PBEsol gives Ruddlesden-Popper Sr2TiO4 (I4/mmm) (remark: without LO-TO splitting) a top optical phonon of 557 cm⁻¹. As measured, it has a highest zone-centre phonon of 578 cm⁻¹ (powder, Raman).

MACE-MPA-0+D3(BJ) (machine-learned potential) gives Mg2CdZnO4 (Pm) (remark: without LO-TO splitting) a top optical phonon of 572 cm⁻¹.

MACE-MPA-0 (machine-learned potential) predicts that MgTiO3 (P4mm) (remark: without LO-TO splitting) has a top optical phonon of 847 cm⁻¹. In the lab, MgTiO3 (R-3) shows a highest zone-centre phonon of 714 cm⁻¹ (powder, 293 K, Raman spectroscopy).

r²SCAN predicts that tetragonal Ir6InAl intermetallic (No. 123) (remark: without LO-TO splitting) has a top optical phonon of 276 cm⁻¹.